{"compound": "Cr₃GaB₄", "space_group": "Pmmm, #47", "method": "DFT (LDA)", "density of states N(E) averaged over approximately E_F ± 0.2 eV [states/eV per atom]": 0.570}
{"compound": "TlInSSe", "space_group": "P4/mmm", "method": "DFT-PBE", "density of states N(E) averaged over approximately E_F ± 0.2 eV [states/eV per atom]": 0.497, "mean Fermi velocity ⟨v_F⟩ [10⁵ m/s]": 7.251}
{"compound": "FeCoB₂", "space_group": "Pmn2₁, #31", "method": "revPBE", "density of states N(E) averaged over approximately E_F ± 0.2 eV [states/eV per atom]": 0.584, "spin polarization ratio near the Fermi energy [%]": -65.24, "maximum local spin moment [Bohr magnetons]": 1.295}
{"compound": "SrCaCd₄Bi₄", "space_group": "P2/m, #10", "system": "(001) biaxial strain, ε = -1.5%", "method": "DFT-PBEsol", "remark": "doubtful: the average over energy may be far from the value at the Fermi level itself, and can even change the other way", "density of states N(E) averaged over approximately E_F ± 0.2 eV [states/eV per atom]": 0.053}
{"compound": "CdZnO₂", "space_group": "P4/mmm, #123", "method": "r²SCAN+rVV10", "density of states N(E) averaged over approximately E_F ± 0.2 eV [states/eV per atom]": 0.061}
{"compound": "HfPt₂Se₆", "space_group": "P3̄m1, #164", "method": "rSCAN", "density of states N(E) averaged over approximately E_F ± 0.2 eV [states/eV per atom]": 0.102}
{"compound": "CrFeCoCd", "space_group": "F4̄3m, #216", "method": "DFT-r2SCAN", "density of states N(E) averaged over approximately E_F ± 0.2 eV [states/eV per atom]": 0.612, "mean Fermi velocity ⟨v_F⟩ [10⁵ m/s]": 3.025, "spin polarization ratio near the Fermi energy [%]": -36.26, "maximum local spin moment [Bohr magnetons]": 2.988}
{"compound": "In₂GaS₃", "space_group": "P3̄m1, #164", "method": "DFT-PBE", "remark": "doubtful", "density of states N(E) averaged over approximately E_F ± 0.2 eV [states/eV per atom]": 0.364}
{"compound": "Cs₂AgGaCl₆", "space_group": "P4/mmm, #123", "system": "at p = 1 GPa", "method": "DFT-PBEsol", "density of states N(E) averaged over approximately E_F ± 0.2 eV [states/eV per atom]": 0.108}
{"compound": "PtSi", "space_group": "P63mc", "method": "DFT-PBE", "density of states N(E) averaged over approximately E_F ± 0.2 eV [states/eV per atom]": 0.318, "mean Fermi velocity ⟨v_F⟩ [10⁵ m/s]": 9.354}
{"compound": "RhCo₃", "space_group": "Cmmm, #65", "method": "revPBE", "density of states N(E) averaged over approximately E_F ± 0.2 eV [states/eV per atom]": 1.316, "mean Fermi velocity ⟨v_F⟩ [10⁵ m/s]": 2.839, "spin polarization ratio near the Fermi energy [%]": -59.78, "maximum local spin moment [Bohr magnetons]": 1.865}
{"compound": "WTi₃Si₂Ge₂", "space_group": "Pm, #6", "system": "(001) biaxial strain, ε = -2.4%", "method": "DFT-PBEsol", "remark": "doubtful: the average over energy may be far from the value at the Fermi level itself, and can even change the other way", "density of states N(E) averaged over approximately E_F ± 0.2 eV [states/eV per atom]": 0.475}
{"compound": "Ta₄OsFe₂Ir", "space_group": "R3̄m, #166", "method": "PW91", "density of states N(E) averaged over approximately E_F ± 0.2 eV [states/eV per atom]": 0.811, "spin polarization ratio near the Fermi energy [%]": 25.50, "maximum local spin moment [Bohr magnetons]": 1.840}
{"compound": "ZrTi2N2O", "space_group": "I4mm", "method": "DFT-r2SCAN", "density of states N(E) averaged over approximately E_F ± 0.2 eV [states/eV per atom]": 0.483}
{"compound": "La₃Zr₃In₂C₂", "space_group": "P4̄m2, #115", "method": "DFT-PBEsol", "density of states N(E) averaged over approximately E_F ± 0.2 eV [states/eV per atom]": 0.534}
{"compound": "TaW₂N₃", "space_group": "P6̄m2, #187", "method": "AM05", "density of states N(E) averaged over approximately E_F ± 0.2 eV [states/eV per atom]": 0.417}
{"compound": "TaIrCoAl", "space_group": "P4mm, #99", "method": "DFT-PBEsol", "density of states N(E) averaged over approximately E_F ± 0.2 eV [states/eV per atom]": 0.600, "Drude plasma energy ħω_p averaged over directions [eV]": 5.416, "ab-plane unscreened plasma frequency [eV]": 5.263, "orientation-averaged ρλ product [10⁻¹⁶ Ω m²]": 9.025, "basal-plane ρλ [10⁻¹⁶ Ω m²]": 9.026, "ρ × λ parallel to the c axis [10⁻¹⁶ Ω m²]": 9.023}
{"compound": "Pt₃NiGeSi₃", "space_group": "Pm, #6", "system": "at p = 2.5 GPa", "method": "DFT-PBEsol", "density of states N(E) averaged over approximately E_F ± 0.2 eV [states/eV per atom]": 0.274}
{"compound": "NbMn₂Al", "space_group": "Fm3̄m, #225", "system": "under biaxial strain of +1% in the (001) plane, other dimensions fixed", "method": "DFT (LDA)", "density of states N(E) averaged over approximately E_F ± 0.2 eV [states/eV per atom]": 0.854, "mean Fermi velocity ⟨v_F⟩ [10⁵ m/s]": 2.185, "spin polarization ratio near the Fermi energy [%]": -86.98, "maximum local spin moment [Bohr magnetons]": 1.111}
{"compound": "Fe2CoNi5", "space_group": "Pmmm", "method": "DFT-PBE", "density of states N(E) averaged over approximately E_F ± 0.2 eV [states/eV per atom]": 0.651, "spin polarization ratio near the Fermi energy [%]": -51.38, "maximum local spin moment [Bohr magnetons]": 2.845}
{"compound": "Ag₄Cd₂CS₂", "space_group": "P4/mmm, #123", "system": "at p = 1.5 GPa", "method": "DFT-PBE", "remark": "doubtful", "density of states N(E) averaged over approximately E_F ± 0.2 eV [states/eV per atom]": 0.370}
{"compound": "Hf₃Zr₂N₅", "space_group": "Immm, #71", "system": "(100) biaxial strain, ε = -1%", "method": "DFT-PBE", "density of states N(E) averaged over approximately E_F ± 0.2 eV [states/eV per atom]": 0.296, "ΔE vs. the undeformed cell [meV/atom]": 3.886, "mean biaxial stress (tension positive) [GPa]": -5.250}
{"compound": "AgGaSTe", "space_group": "R3m, #160", "method": "DFT-PBEsol", "density of states N(E) averaged over approximately E_F ± 0.2 eV [states/eV per atom]": 0.384, "mean Fermi velocity ⟨v_F⟩ [10⁵ m/s]": 5.979}
{"compound": "D022 VPd₃", "system": "at the lattice parameters of TaPd₃", "method": "DFT (LDA)", "density of states N(E) averaged over approximately E_F ± 0.2 eV [states/eV per atom]": 0.874, "mean Fermi velocity ⟨v_F⟩ [10⁵ m/s]": 2.867, "spin polarization ratio near the Fermi energy [%]": 33.70, "maximum local spin moment [Bohr magnetons]": 0.600}
{"compound": "AgAuCu₃Al₅", "space_group": "Cm, #8", "system": "(100) biaxial strain, ε = -2%", "method": "DFT-PBE", "density of states N(E) averaged over approximately E_F ± 0.2 eV [states/eV per atom]": 0.224, "ΔE vs. the undeformed cell [meV/atom]": 7.850, "mean biaxial stress (tension positive) [GPa]": -4.141}
{"compound": "La₂NiTiO₆", "space_group": "P4/mmm, #123", "system": "at p = 6 GPa", "observed": "La2NiTiO6 (P21/c) at ambient pressure: ordered moment 2.05 μB (for Ni, 1.5 K, neutron powder diffraction)", "method": "DFT-PBE", "density of states N(E) averaged over approximately E_F ± 0.2 eV [states/eV per atom]": 0.163, "spin polarization ratio near the Fermi energy [%]": 10.02, "maximum local spin moment [Bohr magnetons]": 0.523}
{"compound": "MnSnBi", "space_group": "Fmmm, #69", "system": "(010) biaxial strain, ε = -2.25%", "method": "DFT-PBE", "density of states N(E) averaged over approximately E_F ± 0.2 eV [states/eV per atom]": 0.594, "spin polarization ratio near the Fermi energy [%]": -13.56, "maximum local spin moment [Bohr magnetons]": 3.122, "ΔE vs. the undeformed cell [meV/atom]": 8.423, "mean biaxial stress (tension positive) [GPa]": -2.567}
{"compound": "rock-salt ZrN", "space_group": "Fm-3m", "system": "+2% uniaxial strain along [110]", "method": "DFT-r2SCAN", "density of states N(E) averaged over approximately E_F ± 0.2 eV [states/eV per atom]": 0.314, "mean Fermi velocity ⟨v_F⟩ [10⁵ m/s]": 10.55}
{"compound": "Sc₂V₂GeSi", "space_group": "P4mm, #99", "method": "DFT (LDA)", "density of states N(E) averaged over approximately E_F ± 0.2 eV [states/eV per atom]": 1.128, "maximum local spin moment [Bohr magnetons]": 0.035}
{"compound": "Ru₇Ni₃", "space_group": "Amm2, #38", "system": "(100) biaxial strain, ε = -1.6%", "method": "DFT-PBEsol", "density of states N(E) averaged over approximately E_F ± 0.2 eV [states/eV per atom]": 1.107}
{"compound": "CoPtNi₂Si₄", "space_group": "Pm, #6", "system": "-0.8% uniaxial deformation along [100]", "method": "DFT-PBE", "density of states N(E) averaged over approximately E_F ± 0.2 eV [states/eV per atom]": 0.290, "ΔE vs. the undeformed cell [meV/atom]": 0.382, "longitudinal stress in uniaxial tension (+) or compression (−) [GPa]": -1.384}
{"compound": "W", "space_group": "Im3̄m, #229", "observed": "shear modulus 150 GPa (soft), Young's modulus 400 GPa (bcc), C11 502 GPa (single crystal, 298 K), C12 198 GPa (cubic, single crystal, 293 K)", "method": "DFT (LDA)", "density of states N(E) averaged over approximately E_F ± 0.2 eV [states/eV per atom]": 0.455, "mean Fermi velocity ⟨v_F⟩ [10⁵ m/s]": 8.516, "Hill shear modulus [GPa]": 156.7, "modulus of elasticity (Hill average) [GPa]": 408.3, "elastic tensor component C11 [GPa]": 578.9, "elastic tensor component C12 [GPa]": 228.6}